Simulation summary

According to DFT-r2SCAN, SnSb [Pmma] (3 + 3 superlattice) (remark: doubtful) has a density of states N(E) averaged over approximately E_F ± 0.4 eV of 0.442 states/eV per atom.
According to DFT-HSE06, As1 Bi1 Ga1 In1 [P-4m2, tetragonal] (2/2 superlattice) has a density of states N(E) averaged over approximately E_F ± 0.4 eV of 0.059 states/eV per atom.
At the DFT-PBEsol level, Co1 Cr1 Fe1 Ru1 [Pmm2, orthorhombic] (4/4 superlattice) (remark: doubtful) shows a density of states N(E) averaged over approximately E_F ± 0.4 eV of 1.217 states/eV per atom, a spin polarization near the Fermi level of 5.87 % and a largest on-site spin moment of 1.590 μ_B.
Experimentally, CoFe0.5Al0.5 (Pm-3m) has an ordered moment of 2.68 μB (film, 10 nm, for Fe, 300 K, XMCD sum rules). At the DFT-r2SCAN level, L21 Co2FeAl shows a density of states N(E) averaged over approximately E_F ± 0.4 eV of 0.373 states/eV per atom, a spin polarization near the Fermi level of 0.61 %, a largest on-site spin moment of 2.949 μ_B and an orbital moment of the most magnetic element of 0.037 μ_B.
According to DFT-HSE06, Ge1 Nb6 Sb1 [Pm-3, cubic] (1/1 superlattice) has a density of states N(E) averaged over approximately E_F ± 0.4 eV of 0.837 states/eV per atom.
According to DFT (LDA), C1 Hf1 Se1 Zr1 [P-6m2, hexagonal] has a density of states N(E) averaged over approximately E_F ± 0.4 eV of 0.225 states/eV per atom.
According to vdW-DF, hcp Cu [P63/mmc, hexagonal] has a density of states N(E) averaged over approximately E_F ± 0.4 eV of 0.297 states/eV per atom.
At the OFR2 level, Ag3 In1 Mg2 [P-3m1, trigonal] shows a density of states N(E) averaged over approximately E_F ± 0.4 eV of 0.228 states/eV per atom.
At the r²SCAN-L level, C3 Hf4 N3 Y2 [P2/c, monoclinic] (2/2 superlattice) shows a density of states N(E) averaged over approximately E_F ± 0.4 eV of 0.136 states/eV per atom.
According to DFT-PBEsol, Fe1 La1 Pd1 Sb2 [P4/nmm, tetragonal] has a density of states N(E) averaged over approximately E_F ± 0.4 eV of 0.854 states/eV per atom.
In the lab, Mo (Im-3m) shows a shear modulus of 125.6 GPa, a Young's modulus of 329 GPa (fibre), a C11 of 463.7 GPa (single crystal, 273 K), a C12 of 176 GPa (single crystal, 293 K, ultrasonic) and a C44 of 110 GPa (bcc, single crystal, 298 K). According to DFT-r2SCAN, Mo has a density of states N(E) averaged over approximately E_F ± 0.4 eV of 0.613 states/eV per atom, an arithmetic mean of the Voigt and Reuss shear moduli of 127.8 GPa, a Young's modulus E in the Hill approximation of 331.5 GPa, a single-crystal elastic constant C11 of 494.0 GPa, a single-crystal elastic constant C12 of 161.0 GPa and a single-crystal elastic constant C44 of 106.9 GPa.
At the DFT (LDA) level, LaCoGa2Bi [P4/mmm] shows a density of states N(E) averaged over approximately E_F ± 0.4 eV of 0.660 states/eV per atom.
At the DFT-r2SCAN level, Co3 Fe3 Pd2 Pt2 [Pmn21, orthorhombic] (2/2 superlattice) shows a density of states N(E) averaged over approximately E_F ± 0.4 eV of 0.725 states/eV per atom, a spin polarization near the Fermi level of -61.86 % and a largest on-site spin moment of 3.103 μ_B.
At the MS-PBEl level, LuScSe2 [P-6m2] (2 + 2 superlattice) shows a density of states N(E) averaged over approximately E_F ± 0.4 eV of 0.418 states/eV per atom.
According to DFT-r2SCAN, InAg3Sb [Pmmn] has a density of states N(E) averaged over approximately E_F ± 0.4 eV of 0.298 states/eV per atom.
As measured, Co2MnGa (Fm-3m) has an ordered moment of 3 μB (L21, for Mn). At the DFT-r2SCAN level, Heusler Co2MnGa [Fm-3m, cubic] shows a density of states N(E) averaged over approximately E_F ± 0.4 eV of 0.740 states/eV per atom, a spin polarization near the Fermi level of 17.43 % and a largest on-site spin moment of 2.971 μ_B.
According to DFT-PBEsol, Hg1 In4 S2 Se1 [P2/m, monoclinic] has a density of states N(E) averaged over approximately E_F ± 0.4 eV of 0.364 states/eV per atom.
At the PBEsol+D3(BJ) level, Au3 Bi1 In1 Sb1 [Cmme, orthorhombic] (2/2 superlattice) shows a density of states N(E) averaged over approximately E_F ± 0.4 eV of 0.457 states/eV per atom.
According to DFT-PBEsol, Cl5 K2 Ti1 [P4/mmm, tetragonal] has a density of states N(E) averaged over approximately E_F ± 0.4 eV of 0.344 states/eV per atom, a spin polarization near the Fermi level of 92.22 % and a largest on-site spin moment of 0.728 μ_B.
At the MGGAC level, Ni1 Sc1 Zn1 [Imma, orthorhombic] shows a density of states N(E) averaged over approximately E_F ± 0.4 eV of 0.700 states/eV per atom.
At the DFT-r2SCAN level, Ge1 Ir2 Si1 Ti2 [P-6m2, hexagonal] shows a density of states N(E) averaged over approximately E_F ± 0.4 eV of 0.635 states/eV per atom.
At the DFT-r2SCAN level, NbRu2Al [P4/mmm] shows a density of states N(E) averaged over approximately E_F ± 0.4 eV of 0.178 states/eV per atom.
At the DFT (LDA) level, hexagonal close-packed Ti shows a density of states N(E) averaged over approximately E_F ± 0.4 eV of 1.273 states/eV per atom.
According to DFT-r2SCAN, BaAu2AlGa [Pmm2] (1 + 1 superlattice) (remark: doubtful: differences from other cells or methods may come from unequal k-meshes, smearings or other settings) has a density of states N(E) averaged over approximately E_F ± 0.4 eV of 0.514 states/eV per atom.
According to DFT-PBEsol, TaRuSi [P-6m2] has a density of states N(E) averaged over approximately E_F ± 0.4 eV of 0.539 states/eV per atom.
At the r²SCAN+SOC level, Hf1 Se4 V1 [P-3m1, trigonal] (1/1 superlattice) shows a density of states N(E) averaged over approximately E_F ± 0.4 eV of 0.400 states/eV per atom, a largest on-site spin moment of 1.459 μ_B and a maximum absolute m_orb over all atomic sites of 0.033 μ_B.
At the DFT-r2SCAN level, Pd2AlSn [Pmc21] (1 + 1 superlattice) shows a density of states N(E) averaged over approximately E_F ± 0.4 eV of 0.257 states/eV per atom.
At the vdW-DF-cx level, Ga1 Nb3 Pt1 Ta3 [R-3, rhombohedral] (2/2 superlattice) shows a density of states N(E) averaged over approximately E_F ± 0.4 eV of 1.116 states/eV per atom.
At the DFT-PBEsol level, Hf1 N2 Ti1 W4 [P21/m, monoclinic] (2/2 superlattice) shows a density of states N(E) averaged over approximately E_F ± 0.4 eV of 0.581 states/eV per atom.
According to DFT (LDA), Ge2 Hf1 Ni2 V1 [Pmm2, orthorhombic] (1/1 superlattice) has a density of states N(E) averaged over approximately E_F ± 0.4 eV of 0.715 states/eV per atom and a largest on-site spin moment of 0.000 μ_B.
At the DFT-PBEsol level, Mo4AlRuN2 [P-6m2] (1 + 1 superlattice) shows a density of states N(E) averaged over approximately E_F ± 0.4 eV of 0.672 states/eV per atom.
According to DFT-PBEsol, Sr2Pd2Ga [Fdd2] has a density of states N(E) averaged over approximately E_F ± 0.4 eV of 0.486 states/eV per atom.